[r²SCAN+D3(BJ)] 4H-SiC (P63mc, hexagonal) (remark: doubtful: it includes the strain energy of another functional's geometry): ΔE relative to R3m = 0.16 meV per atom
[LAK] tin lead silicide Sn2Pb3Si3 (P3m1, trigonal): enthalpy of formation = 0.42 eV/atom
[GGA-PBEsol] ordered Sn1.5Ge0.5SiN4 (Pm, monoclinic), +1% biaxial strain in the (001) plane (remark: doubtful): directionally averaged hole effective mass (harmonic mean) = 3.479 m_e
[PBE+U] Sr2MnP2O8 (C2/m): atomic volume = 15.2 Å³ per atom
[PET-OMat-S (machine-learned potential)] ordered Zn0.25Cd0.25Hg0.5S0.5Te0.5 (P3m1, trigonal), +2% biaxial strain in the (0001) plane: atomic volume = 30.6 Å³ per atom
[GGA-PBEsol] titanium bromide TiBr2, isolated sheet (remark: doubtful: the gap is so narrow that the bands may be inverted): directionally averaged hole effective mass (harmonic mean) = 1.595 m_e
[PBE+D3(BJ)] ordered In0.5Ga0.5S0.25Se0.75 (P3m1, trigonal): average electron effective mass = 0.11 m_e
[GGA-PBEsol] Si3GeO8 (Pmmm), +1.5% uniaxial strain along [100]: average electron effective mass = 0.41 m_e
[GGA-PBE] ordered Hg0.5Cd0.5Se (P3m1, trigonal), on the lattice of HgMgSe2 (remark: without LO-TO splitting): highest-frequency Γ mode without LO–TO splitting = 189 1/cm
[HSE06@PBE] ordered Na0.5Li0.5Cl0.5Br0.5 (R3m, rhombohedral): calculated energy band gap = 5.58 eV
[PET-MAD-S 1.6 (machine-learned potential)] ordered GeZr0.5Ti0.5O3 (Pmm2, orthorhombic), at 3 GPa: atomic volume = 12.9 Å³ per atom
[PET-MAD-S 1.6 (machine-learned potential)] ordered Sn0.5Ge0.25Si0.25 (P-4m2, tetragonal): atomic volume = 28.2 Å³ per atom
[r²SCAN+D3(BJ)] tin bromide SnBr4 (P21/c, monoclinic): atomic volume = 36.4 Å³ per atom [experiment: volume = 38.96 Å³/atom (diffraction)]
[MACE-MPA-0 (machine-learned potential)] strontium gold selenide SrAu2Se4 (I41/a, tetragonal): atomic volume = 27.2 Å³ per atom
[GGA-PBE] chromium nickel selenide CrNiSe2 (P-3m1, trigonal), at 7.5 GPa: atomic volume = 15.4 Å³ per atom
[SevenNet-0 (machine-learned potential)] Sr2SiN2Cl2 (C2/m, monoclinic): arithmetic mean of the Voigt and Reuss shear moduli = 16.27 GPa, Young's modulus E in the Hill approximation = 43.01 GPa, ν_H = 0.322, polycrystalline longitudinal elastic wave velocity v_l = 4.462 km s⁻¹, transverse wave speed c_T in a polycrystalline solid = 2.287 km s⁻¹, Debye characteristic temperature from elastic data = 268.0 K
[GGA-PBEsol] chromium chloride CrCl2 (Pnn2, orthorhombic): largest local magnetic moment (spin contribution) = 3.305 μ_B [experiment: CrCl2 (distorted rutile, Pnnm): ordered moment = 3.86 μB (for Cr)]
[RPBE] Na3OI (Pm-3m), +2.4% biaxial strain in the (001) plane: strain energy E_s = 3.706 meV per atom, mean in-plane stress σ_∥ (positive = tensile) = 1.080 GPa
[PET-OMAD-S (machine-learned potential)] wurtzite GaAs (P63mc, hexagonal), +3.6% uniaxial strain along [11-20], other dimensions held: lowest ω_opt(Γ) (< 0 if imaginary) = 53.61 1/cm
[PBE+D3+SOC] TeI2 (P42/mnm, tetragonal), at 2 GPa: calculated energy band gap = 0.00 eV
[PET-MAD-S 1.6 (machine-learned potential)] RbAlPBr (Cc), +1.5% biaxial strain in the (100) plane: atomic volume = 32.8 Å³ per atom
[r²SCAN] intermetallic Fe2Ni (I4/mmm, tetragonal), started as Fmmm: atomic volume = 11.4 Å³ per atom
[PBE0@PBE] HfGeSi2O8 (I-4m2), +0.8% biaxial strain in the (001) plane: calculated minimum direct energy gap = 3.550 eV
[GGA-PBEsol] CdMnPI (Cm): enthalpy of formation = -0.08 eV/atom